| formula | symmetry | case | method | remark | volume [Å³/atom] | lab value |
|---|---|---|---|---|---|---|
| trigonal Hf₂MoCN₂ | P3m1, trigonal | -0.5% biaxial strain parallel to (0001) | PBEsol | - | 11.1 | - |
| orthorhombic SiO₂ (silica) | Ama2, orthorhombic | +1% biaxial strain parallel to (100) | PBEsol | - | 15.8 | unstrained SiO2 (P3121): volume 12.58 Å³/atom (diffraction) |
| Al6P5N | P31m | +2.4% biaxial strain in the (0001) plane | LAK | - | 19.3 | - |
| SnSSe | P3m1 | +2.4% uniaxial strain along [1-100] | PET-MAD-S 1.6+D3(BJ) (machine-learned potential) | - | 24.7 | - |
| CdZn2Te3 | P3m1 | +2% uniaxial strain along [1-100] | LDA | - | 29.7 | - |
| orthorhombic ordered NiMo₀.₅W₀.₅Si₄ | C222, orthorhombic | - | MACE-MPA-0 (machine-learned potential) | doubtful: it relaxed to a cell whose proportions differ from the given one's by over 8% | 13.2 | - |
| trigonal ordered Cd₀.₇₅Hg₀.₂₅S | P3m1, trigonal | - | r2SCAN | - | 25.6 | - |
| tetragonal ZnSnO₂ | P4/nmm, tetragonal | - | PBE+D3(BJ) | - | 14.8 | - |
| cubic HfOs | Pm3̄m, cubic | +1% biaxial strain parallel to (111) | PW91 | - | 17.5 | unstrained HfOs (Pm-3m): volume 16.99 Å³/atom (diffraction) |
| tetragonal ordered Hf₀.₂Zr₀.₈N | I4/m, tetragonal | +1.2% biaxial strain parallel to (100) | MACE-MPA-0 (machine-learned potential) | - | 12.3 | - |
| Ti | Fm-3m | - | PBE | - | 17.3 | Ti (P63/mmc): volume 17.66 Å³/atom (diffraction) |
| hexagonal Ag₄CuAl₅ | P6̄m2, hexagonal | - | PBEsol | - | 15.6 | - |
| monoclinic InAlBN₃ | Cm, monoclinic | - | PBEsol | - | 10.1 | - |
| rhombohedral ordered CdS₀.₅Se₀.₅ | R3̄m, rhombohedral | - | PBE | - | 22.6 | - |
| α′-Ag₃In | - | - | r2SCAN | - | 18.4 | volume 17.79 Å³/atom (diffraction) |
| PtPdNi2Ge4 | Pm | -3% uniaxial strain along [001] | PBE | - | 15.2 | - |